Simulation summary

When BaCaZnSn (F-43m) is calculated with DFT (PBEsol) (remark: doubtful: the gap is so narrow that the bands may be crossed or inverted), the calculated direct gap Eg,dir is 0.353 eV. When ordered Ge0.5Sn0.5 (P-6m2) (at the lattice parameters of SiSn) is calculated with hybrid DFT (HSE06), the calculated direct gap Eg,dir is 0.208 eV. When GaGeTe (C2/m) (+2.25% uniaxial strain along [100]) is calculated with hybrid DFT (HSE06), the calculated direct gap Eg,dir is 0.643 eV. We ran hybrid DFT (HSE06) on ordered ZnS0.75Se0.25 (Cm) and found that its calculated direct gap Eg,dir is 3.028 eV. We ran hybrid DFT (HSE06) on Zn4InGaO7 (P6_3/mmc) and found that its calculated direct gap Eg,dir is 2.794 eV. We ran hybrid DFT (HSE06) on Ga3P2Sb (I-4m2) (P = 1.5 GPa) and found that its calculated direct gap Eg,dir is 1.328 eV. In experiments on Ga3P2Sb (alloy, F-43m), the band gap is 1.7 eV (film, spectroscopic ellipsometry). We ran evGW0@r²SCAN on Cu3TaSe2Te2 (Cmm2) and found that its calculated direct gap Eg,dir is 2.444 eV. When ScInGaN3 (P3m1) (-0.75% [0001] uniaxial strain) is calculated with LDA (VWN), the calculated direct gap Eg,dir is 1.754 eV. When hexagonal cadmium sulphide (+3% [0001] uniaxial strain) is calculated with hybrid DFT (HSE06), the calculated direct gap Eg,dir is 1.877 eV. In the lab, unstrained CdS (P63mc) shows a band gap of 2.42 eV. When SrMgO4 (C2) is calculated with hybrid DFT (HSE06), the calculated direct gap Eg,dir is 5.468 eV. We ran r²SCANh on Li2MgGeTe4 (I-4) (-1% isotropic strain within the (001) plane) and found that its calculated direct gap Eg,dir is 2.171 eV. We ran DFT-LDA on NaBaAs (P6_3/mmc) (remark: doubtful: the k-points may have missed a band edge, or a crossing of bands) and found that its calculated direct gap Eg,dir is 0.365 eV. We ran hybrid DFT (HSE06) on HgPbS2 (P-4m2) and found that its calculated direct gap Eg,dir is 1.646 eV. When wurtzite indium phosphide (-3% isotropic strain within the (10-10) plane) is calculated with DFT (PBEsol), the calculated direct gap Eg,dir is 0.720 eV. Experiment gives InP (P63mc) a band gap of 1.42 eV (nanostructure, 300 K, photoluminescence). When Ba2TiGeO6 (Fm-3m) is calculated with hybrid DFT (HSE06), the calculated direct gap Eg,dir is 4.248 eV. When ordered In0.4Ga0.6Sb (R3m) is calculated with hybrid DFT (HSE06), the calculated direct gap Eg,dir is 0.180 eV. When In0.4Ga0.6Sb (alloy, F-43m) is measured, the band gap is 0.4 eV (polycrystal, 300 K, electrical and optical). We ran GW (G₀W₀@r²SCAN) on Si2C3 (C2/m) and found that its calculated direct gap Eg,dir is 2.320 eV. When Mg3Te2S (Cc) is calculated with M05-2X, the calculated direct gap Eg,dir is 5.196 eV. When Ga2SeSTe (Cc) is calculated with hybrid DFT (HSE06), the calculated direct gap Eg,dir is 2.832 eV. We ran hybrid DFT (HSE06) on LaSc3O6 (R-3) (at the lattice parameters of YSc3O6) and found that its calculated direct gap Eg,dir is 5.877 eV. We ran vdW-DF-cx on In2SnF4 (I4/mmm) and found that its calculated direct gap Eg,dir is 2.004 eV. When Cs2Sr2BiAs (P4mm) is calculated with hybrid DFT (HSE06), the calculated direct gap Eg,dir is 1.476 eV. We ran optB88-vdW on Zn3In2O6 (R3m) (+3% isotropic strain within the (0001) plane) and found that its calculated direct gap Eg,dir is 0.711 eV. In experiments on unstrained Zn3In2O6 (lamellar, wurtzite-type ZnO slabs interspersed with InO3 lamella, R-3m), the band gap is 2.6 eV. When ordered Ga0.25Al0.75N (I-42m) is calculated with HSE06@PBE, the calculated direct gap Eg,dir is 4.670 eV. In the lab, Ga0.25Al0.75N (alloy, wurtzite, P63mc) shows a band gap of 5.25 eV (film, 300 K, deep-UV photoluminescence).